We ran HSE06 on CuTa$_{2}$ (Fmmm) and found that its frequency of the lowest Γ-point optical mode (negative values denote imaginary frequencies) is 88.78 cm^-1.

When ordered ZnSe$_{0.5}$Te$_{0.5}$ (P3m1) (P = 2 GPa) is calculated with RS-DDH, the calculated E$_{g}$ is 1.6 eV. Experimentally, ZnSe0.5Te0.5 (alloy, F-43m) at ambient pressure has a band gap of 2.12 eV.

We ran r2SCAN+D3(BJ) on AlAs$_{2}$B (Pmm2) (under biaxial strain of +3% in the (001) plane) and found that its calculated E$_{g}$ is 0.5 eV.

We ran r2SCAN on Y3InN (Pm-3m) (on the lattice of Sc3InN) (remark: without LO-TO splitting) and found that its ω$_{max}$(Γ) is 590 cm^-1.

We ran optB88-vdW on Ti3WN2 (Imma) and found that its electronic density of states near the Fermi level (within about 0.4 eV) is 0.659 states/eV per atom.

When Ag$_{2}$BaInSn (I$\bar{4}$m2) is calculated with HSE06, the mean atomic volume is 27 Å^3/atom.

When ordered Mg$_{0.4}$Hg$_{0.2}$Zn$_{0.4}$Se (R3m) is calculated with B1WC, the calculated E$_{g}$ is 1.4 eV.

When chalcopyrite cadmium silicon diarsenide (under biaxial strain of +2% in the (100) plane) is calculated with mBEEF, the energy difference ΔE with respect to the unstrained lattice is 5.514 meV per atom and the average in-plane stress (tensile positive) is 1.968 GPa.

We ran HSE06 on Ge$_{3}$PtSr (I4mm) (under uniaxial strain of +1.2% in the [001] direction) and found that its electronic density of states near the Fermi level (within about 0.2 eV) is 0.277 states/eV per atom, its energy difference ΔE with respect to the unstrained lattice is 1.055 meV per atom and its uniaxial normal stress (compression negative) is 1.158 GPa.

We ran r2SCAN on LaGe2TaO8 (I-4m2) (remark: doubtful) and found that its hole effective mass (harmonic mean over directions) is 0.854 m0.

We ran PBEsol on BaSrSc2Te6 (Cm) and found that its mean atomic volume is 36 Å^3/atom.

We ran r2SCAN+D3(BJ)-ATM on Li4IClBr2 (I-4) and found that its ε$_{∞}$ (isotropic average) is 2.758, its long-wavelength refractive index n$_{∞}$ averaged over polarisation directions is 1.661 and its n$_{e}$ − n$_{o}$ is 0.000.

When Hf$_{2}$Ru (I4/mmm) is calculated with r2SCAN, the electronic density of states near the Fermi level (within about 0.2 eV) is 0.930 states/eV per atom, the mean magnitude of the group velocity on the Fermi surface is 3.577 10⁵ m/s, the directionally averaged bare plasma frequency is 4.636 eV, the ω$_{p}$ (basal plane) is 5.159 eV, the intraband plasma energy for polarisation parallel to the c axis is 3.351 eV and the product of resistivity and electron mean free path, averaged over directions is 10.13 10⁻¹⁶ Ω m².

When PNO (P-4) is calculated with PBEsol, the ΔE$_{f}$ is -1.2 eV/atom. Experiment gives PNO (alloy, I-42d) a formation enthalpy of -371.7 kJ/mol, or -1.284 eV/atom (298 K, high-temperature solution calorimetry in sodium molybdate melt).

We ran PET-OMAD-S (machine-learned potential) on C15b Laves phase Cu$_{4}$MgSn (under biaxial strain of +1% in the (001) plane) and found that its frequency of the lowest Γ-point optical mode (negative values denote imaginary frequencies) is 65.67 cm^-1.

When Ca3AlO (Pm-3m) is calculated with PBEsol, the ΔE$_{f}$ is -1.3 eV/atom.